At the PBEsol+DMFT level, In3Na2TiO6 in C2/m shows a computed band gap of 0.00 eV.
According to DFT-LDA, purple plague (AuAl2) (+2% uniaxial strain along [110], other dimensions held) has a density of states within about 0.2 eV of the Fermi level of 0.296 states/eV per atom and a mean Fermi velocity of 11.22 10⁵ m/s.
According to PET-OMAD-S (machine-learned potential), KRhSe2 in R-3m (+2% uniaxial strain along [0001]) has a volume of 22.4 Å³ per atom.
At the PET-OMAD-S (machine-learned potential) level, La3Zn4Si2 in P-62m shows a lowest optical phonon at the zone centre (negative if imaginary) of 63.69 cm⁻¹.
At the DD-RSH-CAM level, C4H10N2S4 in P21/c (+3% shear strain between [010] and [001]) shows a computed band gap of 2.52 eV.
At the GGA-PBEsol level, BaReF6 in R-3 shows a formation energy of -2.74 eV per atom.
According to r2SCAN+SOC, Sc5Ag4Cd in P4/mmm (remark: doubtful: the average over energy may be far from the value at the Fermi level itself, and can even change the other way) has a density of states within about 0.2 eV of the Fermi level of 0.757 states/eV per atom.
At the r²SCAN level, rock-salt HfN shows a lattice constant a of 4.525 Å, a density of 13.80 g/cm³, a mean distance to the nearest neighbour of 2.263 Å, a shortest distance from Hf to its first shell of neighbours of 2.263 Å and a longest distance from Hf to its first shell of neighbours of 2.263 Å. Experiment gives HfN (Fm-3m) a = 4.52 Å (experimental value quoted from Structure Reports) and a density of 13.94 g/cm³ (cubic, theoretical density).
At the r²SCAN level, Ta2W3N5 in Amm2 (+2% biaxial strain in the (001) plane) shows a lattice constant a of 2.946 Å, a lattice constant b of 2.947 Å, a lattice constant c of 24.77 Å, a density of 15.19 g/cm³, a mean distance to the nearest neighbour of 2.215 Å and a shortest distance from N to its first shell of neighbours of 2.190 Å.
According to PBEsol+DMFT, CsNiIrCl6 in P312 has a largest lasting moment of a d shell in the paramagnet of 1.873 μB and a largest instantaneous moment of a d shell of 1.908 μB.
At the GGA-PBEsol level, Ga4NP2Sb in Pm shows a volume of 19.5 Å³ per atom.
At the HSE06+BSE level, Pb2FeH6 in Fm-3m shows a median energy of the optical transitions of 4.656 eV.
According to BLYP, MnNiF6 in R-3 (remark: doubtful: it includes the strain energy of another functional's geometry) has a formation energy of -2.21 eV per atom.
At the GGA-PBEsol level, HfPd2In in P4/mmm (-0.8% biaxial strain in the (001) plane) shows a lowest optical phonon at the zone centre (negative if imaginary) of 89.30 cm⁻¹.
At the BEEF-vdW level, CsIF2 in P63/mmc shows an elastic constant C11 of 15.17 GPa, an elastic constant C12 of 8.81 GPa, an elastic constant C13 of 10.16 GPa, an elastic constant C33 of 17.57 GPa and an elastic constant C44 of -0.73 GPa.
According to r2SCAN+D3(BJ), ZrTaS2Te2 in P3m1 has a density of states within about 0.2 eV of the Fermi level of 0.546 states/eV per atom.
According to rev-vdW-DF2, In2PdAu3Sn3 in P3m1 (remark: doubtful: it includes the strain energy of another functional's geometry) has a formation energy of -0.12 eV per atom.
According to PET-OMat-S+D3(BJ) (machine-learned potential), PbCdF4 in P4/mmm (at 20 GPa) has a volume of 13.1 Å³ per atom.
At the PET-MAD-S 1.6+D3(BJ) (machine-learned potential) level, HgZnSSe in R3m (-3% biaxial strain in the (0001) plane) shows a volume of 23.0 Å³ per atom.
According to r²SCAN, a sheet of MoReS4 (+4.5% biaxial strain in its plane) has a density of states within about 0.2 eV of the Fermi level of 0.331 states/eV per atom, an energy relative to the unstrained cell of 30.08 meV/atom and a mean in-plane stress, positive in tension of 4.583 N/m.
According to r²SCAN, PdCu4 in P42/m (remark: doubtful: it includes the strain energy of another functional's geometry) has a formation energy of -0.07 eV per atom.
At the r2SCAN+D3(BJ) level, Al2Se5 in C2/m shows a shortest distance from Al to its first shell of neighbours of 2.334 Å and a longest distance from Al to its first shell of neighbours of 2.444 Å.
According to vdW-DF, LaSb in F-43m has a computed band gap of 1.32 eV. As measured, LaSb (NaCl type, Fm-3m) has a band gap of 0 eV (a metal, no gap).
According to PET-OMAD-S+D3(BJ) (machine-learned potential), InAlSe3 in Cmc21 (+1.5% biaxial strain in the (010) plane) has an energy relative to the unstrained cell of 3.558 meV/atom and a mean in-plane stress, positive in tension of 1.555 GPa.